How well do first-principles methods describe ferroelectric α-K2ZnBr4?

Volume
- calculated, HSEsol: 34.35 Å³/atom
- calculated, PBE: 36.04 Å³/atom
- lab: 32.63 Å³/atom (144 K, diffraction)